Computed values

According to r²SCAN, tetragonal Mn8Ru3Pd (#123) (remark: doubtful: it relaxed to a cell whose proportions differ from the given one's by over 8%) has a cell volume per atom of 14.0 A^3/atom.
At the r2SCAN-L level, trigonal Co2Pt (#164) (-1% biaxial strain in the (0001) plane) shows a cell volume per atom of 12.6 A^3/atom.
According to r²SCAN, monoclinic MnPt2Pd8 (#12) (spins ferromagnetic) (remark: doubtful) has a cell volume per atom of 15.0 A^3/atom.
According to PBEsol, rhombohedral Cs3MoO3H3 (#146) (-1% uniaxial strain along [1-100]) has a cell volume per atom of 19.7 A^3/atom.
According to LDA, trigonal ordered ReS0.5Se1.25Te0.25 (#156) has a cell volume per atom of 18.8 A^3/atom.
Experimentally, unstrained HfN (Fm-3m) has a volume of 11.53 Å³/atom (diffraction). At the PBEsol level, hexagonal hafnium(III) nitride (#189) (-3% biaxial strain in the (0001) plane) shows a cell volume per atom of 11.9 A^3/atom.
At the r²SCAN level, tetragonal NaLiBeGeSe4 (#82) shows a cell volume per atom of 23.1 A^3/atom.
At the PET-OMat-S (machine-learned potential) level, rosiaite-type NiSb2O6 (P-31m) (at 3 GPa) shows a cell volume per atom of 11.6 A^3/atom.
According to r²SCAN, YHfFe2CGe2 (Cm) (at 7.5 GPa) has a cell volume per atom of 14.2 A^3/atom.
According to PBEsol, orthorhombic Pd4CdAg2 (#71) has a cell volume per atom of 15.6 A^3/atom.
Experimentally, Bi2Se3 (R-3m) at ambient pressure has a volume of 28.38 Å³/atom (diffraction). According to SevenNet-0+D3(BJ) (machine-learned potential), monoclinic dibismuth triselenide (#12) (at 2 GPa) has a cell volume per atom of 25.9 A^3/atom.
According to PBEsol, orthorhombic ordered InP0.25As0.25Sb0.5 (#39) (at 1.5 GPa) has a cell volume per atom of 29.7 A^3/atom.
At the rev-vdW-DF2 level, O (C2/m) (at 4.5 GPa) shows a cell volume per atom of 9.9 A^3/atom.
According to r2SCAN+rVV10, hexagonal Mn3Sn (#194) (remark: doubtful) has a cell volume per atom of 16.2 A^3/atom.
According to HSE06+D3, face-centered cubic argon has a cell volume per atom of 44.1 A^3/atom.
According to EAM (force field), Ni3CuAl6 (P3m1) has a cell volume per atom of 15.8 A^3/atom.
According to BEEF-vdW, tetragonal VRhAuZn (#119) has a cell volume per atom of 15.0 A^3/atom.
At the MACE-MPA-0 (machine-learned potential) level, trigonal NbV5 (#164) (+2% uniaxial strain along [0001]) shows a cell volume per atom of 14.2 A^3/atom.
At the r²SCAN level, ZrFeSb (P63mc) (remark: doubtful) shows a cell volume per atom of 18.9 A^3/atom.
According to r²SCAN, cubic TaCo4Au (#216) (remark: doubtful) has a cell volume per atom of 12.8 A^3/atom.
According to MACE-MPA-0 (machine-learned potential), rhombohedral Rb2KCu3P2 (#166) has a cell volume per atom of 26.3 A^3/atom.
At the SevenNet-0 (machine-learned potential) level, monoclinic SrCu2F6 (#12) shows a cell volume per atom of 15.2 A^3/atom.
According to r²SCAN, trigonal Ge6SiC (#156) (-3.6% biaxial strain in the (0001) plane) has a cell volume per atom of 18.6 A^3/atom.
At the r²SCAN level, Ti8Si2C3N (Cm) shows a cell volume per atom of 12.5 A^3/atom.